Compound  Symmetry  Case  Functional  Remark  Calculated smallest direct gap [eV]  experimental value
orthorhombic ordered Ge<sub>0.5</sub>Si<sub>0.5</sub>O<sub>2</sub>  Cmmm, No. 65  -  PBE0@PBE  -  6.011  -
B1 magnesium oxide  -  -  PBEsol  -  4.620  band gap 7.8 eV (magnesia)
ordered Hf<sub>0.5</sub>Zr<sub>0.5</sub>O<sub>2</sub>  -  (010) surface slab, film thickness ~10 Å, plane indexed on the ordered lattice  HSE06@PBE  -  5.299  -
chalcopyrite silver gallium sulfide  -  -  HSE06@PBE  -  2.210  band gap 2.7 eV (77 K, photoluminescence excitation)
tetragonal ordered Mg<sub>0.5</sub>Zn<sub>0.5</sub>F<sub>2</sub>(100) surface  P-42<sub>1</sub>m, No. 113  film thickness 4.7 Å  GLLB-SC  -  8.883  -
trigonal SiSSe  P3m1, No. 156  2D sheet, 1 layer thick  optB86b-vdW  -  1.413  -
trigonal tellurium(0001) surface  P3<sub>1</sub>21, No. 152  film thickness 5.9 Å  PBE  doubtful  0.935  bulk Te (P3121): band gap 0.33 eV
trigonal Ge<sub>2</sub>SiC(11-20) surface  P3m1, No. 156  film thickness 3.6 Å  PBE  doubtful: the gap is so narrow that the bands may be crossed or inverted  0.028  -
rhombohedral ordered Mg<sub>0.5</sub>Zn<sub>0.5</sub>O(11-20) surface  R3m, No. 160  film thickness 6.5 Å  PBEsol  -  1.934  Mg0.5Zn0.5O (alloy, P63mc): band gap 4.5 eV (film)
trigonal Sc<sub>2</sub>InAlN<sub>4</sub>  P3m1, No. 156  -  HSEsol  -  2.647  -
monoclinic ordered Sc<sub>0.5</sub>In<sub>0.5</sub>N(100) surface  C2/m, No. 12  film thickness 13.6 Å  LDA  -  2.072  -
rhombohedral SnGeSeTe  R3m, No. 160  -  HSE06@PBE  -  0.270  -
alpha-gallium oxide  R-3c, No. 167  -  PBE  -  2.940  smallest direct gap 5.3 eV (α (corundum))
monoclinic ordered In<sub>0.75</sub>Al<sub>0.25</sub>P(010) surface  Cm, No. 8  film thickness 8.3 Å  r2SCAN+rVV10  -  1.830  In0.75Al0.25P (alloy, P63mc): band gap 2.05 eV (nanostructure, 300 K, cathodoluminescence)
PdSeS  Pca21  (100) surface, 11.7 Å film  r2SCAN  -  0.778  bulk PdSeS (alloy, Pbca): band gap 0.65 eV
rhombohedral GeSiCSn(11-20) surface  R3m, No. 160  film thickness 3.7 Å  WC  -  0.949  -
ordered InP<sub>0.5</sub>Sb<sub>0.5</sub>  -  (11-20) surface slab, ≈9-Å-thick layer, film plane {110} in the underlying cubic frame, outermost Sb exchanged for Bi  HSE06  -  1.359  -
triclinic Sn<sub>3</sub>Se<sub>2</sub>S<sub>4</sub>  P-1, No. 2  -  HSE06@PBE  -  1.811  -
monoclinic Cd<sub>2</sub>V<sub>2</sub>O<sub>7</sub> (cadmium pyrovanadate)  C2/m, No. 12  (110) face, film thickness 5.5 Å  PBE  -  2.593  -
α-quartz silica  -  -  HSE06+D3(BJ)  -  7.972  SiO2 (P42/mnm): optical gap 8.75 eV (single crystal, 290 K, optical absorption threshold)
trigonal In<sub>3</sub>AlGa<sub>2</sub>P<sub>3</sub>As<sub>3</sub>(10-10) surface  P31m, No. 157  film thickness 18.5 Å  HSE06@PBE  -  1.277  -
trigonal HfSiC<sub>2</sub>  P3m1, No. 156  -  HSE03  -  1.797  -
trigonal Al<sub>3</sub>NPAs(11-20) surface  P3m1, No. 156  film thickness 7.3 Å  HSEsol  -  2.054  -
tetragonal silver indium selenide(110) surface  -  film thickness 4.4 Å  HSE06  -  2.789  bulk AgInSe2 (chalcopyrite, I-42d): band gap 1.25 eV